1. NbBiAg₂O₆ (R3̄), pressurized to 2 GPa: AM05 (remark: doubtful: the gap is so narrow that the bands may be crossed or inverted) calculated E_g (direct) 0.263 eV
2. Pb2MnS3 (C2/m): MACE-MPA-0 (machine-learned potential) incompressibility 59 GPa
3. Mo₃ZrTe₈ (Pm), +2.4% [001] uniaxial strain, lateral dimensions fixed: r2SCAN meta-GGA electronic DOS in a window of about ±0.4 eV centered on the Fermi energy 0.496 states/eV per atom
4. cubic NiO, (110)-plane biaxial strain: +0.8%: DFT-LDA (remark: not the ground state) electronic DOS in a window of about ±0.2 eV centered on the Fermi energy 1.006 states/eV per atom, Fermi-surface average of v_F 3.957 10⁵ m/s, highest spin magnetic moment among all atomic sites 0.000 μB [experimental value: unstrained NiO (Fm-3m): ordered moment = 2.2 μB (for Ni, 300 K, magnetic X-ray scattering)]
5. Sn2GeSi5 (Cmm2): PET-OMAD-S (machine-learned potential) (remark: without LO-TO splitting) highest phonon wavenumber at q = 0 (without LO–TO splitting) 451 1/cm
6. ordered MoAs₀.₇₅P₀.₂₅ (C2): DFT-LDA shortest bond length from Mo to its first coordination sphere 2.452 Å, maximum first-shell bond length around molybdenum 2.551 Å
7. Al₈Ni₇Co (Pmmm), (001)-plane biaxial strain: -0.5%: DFT (PBEsol) electronic DOS in a window of about ±0.4 eV centered on the Fermi energy 0.474 states/eV per atom, spin polarization P close to the Fermi level -1.81 %, highest spin magnetic moment among all atomic sites 0.397 μB
8. Al₂GaInS₅O (P1), (001)-plane biaxial strain: +3%: SevenNet-l3i5 (machine-learned potential) E_strained − E_unstrained 12.59 meV per atom, mean biaxial stress (tension positive) 3.253 GPa
9. hcp Pd: r2SCAN meta-GGA V/N 15.1 Å³ per atom [experimental value: Pd (Fm-3m): volume = 14.71 Å³/atom (diffraction)]
10. PtSnS₄, sheet: BLYP ionization energy 6.02 eV
11. Ti5Nb2N7 (C2/m), +2.25% biaxial strain in the (010) plane: DFT (PBE) a 10.33 Å, unit-cell edge length b 2.992 Å, lattice parameter c 9.329 Å, crystallographic density D_x 6.057 g/cc, mean nearest-neighbour distance 2.140 Å, shortest bond length from N to its first coordination sphere 2.112 Å
12. YPdBi (F-43m), on the lattice of YNiBi: revPBE VRH shear modulus G 48.23 GPa, E_VRH 127.6 GPa, elastic stiffness constant C11 183.1 GPa, elastic stiffness constant C12 88.90 GPa, elastic stiffness constant C44 49.00 GPa
13. ordered Si₀.₂₅Ge₀.₇₅ (P3m1), (0001)-plane biaxial strain: -1.5%: r2SCAN meta-GGA calculated E_g (direct) 0.847 eV
14. AlGa₅P₆ (C222), (001)-plane biaxial strain: +1.2%: PET-OMAD-S (machine-learned potential) V/N 20.4 Å³ per atom
15. α-cristobalite SiO₂ (P4₁2₁2): DFT-LDA calculated E_g (direct) 5.489 eV [experimental value: SiO2 (P42/mnm): optical gap = 8.75 eV (single crystal, 290 K, optical absorption threshold)]
16. MnPO₄ (Cmcm): r2SCAN meta-GGA net magnetization 0.67 μ_B/atom
17. NiPt3Pd2Au2 (Fmm2), +2.25% biaxial strain in the (010) plane, other dimensions held: DFT (PBE) net magnetization 0.22 μ_B/atom
18. Ti2S3Se, sheet, +2% uniaxial strain along a shortest lattice vector, other dimensions held: DFT-LDA E_strained − E_unstrained 2.963 meV per atom, uniaxial stress as force per unit width (positive for tension) 1.689 N/m
19. ordered Cd₀.₂₅Zn₀.₇₅O (P3m1): DFT (PBEsol) a 3.291 Å, lattice parameter c 10.87 Å, crystallographic density D_x 6.069 g/cc, mean nearest-neighbour distance 1.983 Å, shortest bond length from O to its first coordination sphere 1.940 Å, maximum first-shell bond length around oxygen 2.196 Å
20. Fe5CoPtMn (P4/mmm): SevenNet-0 (machine-learned potential) elastic stiffness constant C11 233.7 GPa, elastic stiffness constant C12 244.8 GPa, elastic stiffness constant C13 156.4 GPa, elastic stiffness constant C33 216.9 GPa, elastic stiffness constant C44 84.02 GPa
21. monoclinic SrC₂, under uniaxial strain of -2% in the [001] direction: DFT (PBE) V/N 19.5 Å³ per atom [experimental value: unstrained SrC2 (C2/c): volume = 19.25 Å³/atom (diffraction)]
22. Al₃VO₆ (R3): MACE-MPA-0 (machine-learned potential) V/N 9.2 Å³ per atom
23. CsAlSiO4 (Pnc2): DFT-LDA energy relative to the Pna21 ordering 90.59 meV per atom
24. MnTiSr₂O₆ (Fm3̄m): DFT-LDA (remark: doubtful) electron effective mass 0.49 m_e
25. Mn6GaSn (P-6m2), -1.6% uniaxial strain along [0001]: DFT (PBEsol) electronic DOS in a window of about ±0.2 eV centered on the Fermi energy 1.438 states/eV per atom, spin polarization P close to the Fermi level 51.82 %, highest spin magnetic moment among all atomic sites 1.337 μB, E_strained − E_unstrained 2.649 meV per atom, stress along the uniaxial loading direction (positive for tension) -4.507 GPa
26. CdMg5S6 (Cmm2): HSE06@PBE calculated E_g (direct) 1.493 eV
27. BSb, sheet: revPBE calculated band-gap energy 0.39 eV
28. Sb2Se2Te, sheet, +1.5% biaxial strain in its plane: HSE06@PBE calculated E_g (direct) 1.459 eV
29. Al4TeSeS2 (Fmm2): SCAN electronic DOS in a window of about ±0.2 eV centered on the Fermi energy 0.095 states/eV per atom
30. Sr2ZrTiO6 (Fm-3m), +2% uniaxial strain along [111]: rigid-ion Morse (force field) V/N 13.3 Å³ per atom
31. FeTl₂MgF₇ (Imma): PBE+U highest spin magnetic moment among all atomic sites 4.430 μB
32. Ca₂AsH (P6̄m2), pressurized to 6 GPa: DFT (PBEsol) directional harmonic mean hole mass ⟨1/m_h*⟩⁻¹ 0.990 m_e